Simulation summary

DFT-PBEsol run on orthorhombic ZrSi2C3 (#44), ε_[010] = -1.5%, uniaxial finished: mean atomic volume = 12 Å³ per atom
PET-OMat-S (machine-learned potential) run on cubic MnCoTe (#216), ε_[111] = +3%, uniaxial finished: mean atomic volume = 17 Å³ per atom
DFT-PBEsol run on orthorhombic V2Ni (#69), under biaxial strain of -1% in the (010) plane finished: mean atomic volume = 12 Å³ per atom
r²SCAN+D3(BJ)+SOC run on In2Ga2S3Se (R3m) finished: mean atomic volume = 25 Å³ per atom
optB88-vdW run on cubic ScTiCo4 (#216) finished: mean atomic volume = 13 Å³ per atom
DFT-r2SCAN run on monoclinic Sc3Se2S2 (#12), under biaxial strain of +3% in the (001) plane finished: mean atomic volume = 22 Å³ per atom
MACE-MPA-0 (machine-learned potential) run on PdP2 (C2/c), -1.6% uniaxial strain along [001] finished: mean atomic volume = 17 Å³ per atom
optB88-vdW run on monoclinic Hg3Sb2AsP3 (#8) finished: mean atomic volume = 29 Å³ per atom
DFT-HSE06 run on SrYScTe4 (P2/m), +2.4% biaxial strain in the (001) plane finished: mean atomic volume = 37 Å³ per atom
PET-MAD-S 1.6 (machine-learned potential) run on CaAuCu4 (F-43m) finished: mean atomic volume = 15 Å³ per atom
r²SCAN+D3(BJ)-ATM run on tetragonal ordered In0.8Ga0.2P (#82), ε_[100] = -3%, uniaxial finished: mean atomic volume = 24 Å³ per atom
GFN1-xTB (tight binding) run on tetragonal ordered GaP0.25As0.75 (#115) finished: mean atomic volume = 24 Å³ per atom
WC run on monoclinic V5Mo (#12) finished: mean atomic volume = 14 Å³ per atom
rev-vdW-DF2 run on Hf2GeN (P63/mmc) finished: mean atomic volume = 15 Å³ per atom
optPBE-vdW run on Hf2Ir (I4/mmm) finished: mean atomic volume = 19 Å³ per atom
PET-OMAD-S (machine-learned potential) run on rhombohedral tritin tetranitride (#166) finished: mean atomic volume = 13 Å³ per atom
EAM (force field) run on cubic TaNiCo4 (#216) finished: mean atomic volume = 12 Å³ per atom
SOGGA run on tetragonal Zr4PdAu (#123) finished: mean atomic volume = 20 Å³ per atom
PET-OMat-S (machine-learned potential) run on Y2VCu3 (R-3m) finished: mean atomic volume = 18 Å³ per atom
DFT-PBEsol run on triclinic ordered Hf0.25Ti0.75Se2 (#1) finished: mean atomic volume = 21 Å³ per atom
DFT-HSE06 run on trigonal Ru5IrNi3 (#157) finished: mean atomic volume = 13 Å³ per atom
DFT-r2SCAN run on hexagonal CaMgSn (#186) finished: mean atomic volume = 27 Å³ per atom; vs measured: CaMgSn (Pnma): volume = 26.68 Å³/atom (diffraction)
PET-MAD-S 1.6 (machine-learned potential) run on tetragonal V4Rh4Ga2BiSb (#82) finished: mean atomic volume = 17 Å³ per atom
PET-OMat-S (machine-learned potential) run on cubic indium mononitride (#216) finished: mean atomic volume = 16 Å³ per atom; vs measured: InN (P63mc): volume = 15.39 Å³/atom (diffraction)
B3LYP run on rhombohedral Pb3HgSnTe5 (#160) (remark: doubtful: it relaxed to a cell whose proportions differ from the given one's by over 8%) finished: mean atomic volume = 39 Å³ per atom
DFT-HSE06 run on rhombohedral ordered Mg0.4Zn0.6S0.2Se0.8 (#160), under biaxial strain of -1.6% in the (10-10) plane finished: mean atomic volume = 23 Å³ per atom
DFT-HSE06 run on Sc3Ni2Zn (P4/mmm) finished: mean atomic volume = 17 Å³ per atom
MACE-MPA-0 (machine-learned potential) run on monoclinic ordered K0.5Rb0.5LiCdO2 (#8) finished: mean atomic volume = 16 Å³ per atom
r²SCAN-L run on V2CP MAX phase (P63/mmc) finished: mean atomic volume = 11 Å³ per atom
HISS run on tetragonal Sc6Co3NiZn2 (#107) (remark: doubtful) finished: mean atomic volume = 17 Å³ per atom
DFT-PBEsol run on K3RbS2 (P-4m2), at 0.5 GPa finished: mean atomic volume = 33 Å³ per atom
DFT-PBEsol run on hexagonal Mo3Rh2Ni (#187) finished: mean atomic volume = 14 Å³ per atom